First-principles data

rhombohedral NiTi (space group R-3m) was studied in GGA-PBE, where its volume equals 13.9 Å³ per atom. When NiTi (P21/m) is measured, the volume is 13.68 Å³/atom (diffraction).

monoclinic Zr2TiGeO8 (space group Cm) (+1% biaxial strain in the (100) plane) was studied in PBE0, where its theoretical band gap equals 5.43 eV.

Within PET-OMAD-S (machine-learned potential), trigonal SnTi3C2Ge2 (space group P3m1) is found to have a volume of 17.1 Å³ per atom.

trigonal B2AlP2As (space group P3m1) (+2.4% uniaxial strain along [0001]) was studied in PBE0, where its theoretical smallest direct gap equals 3.100 eV.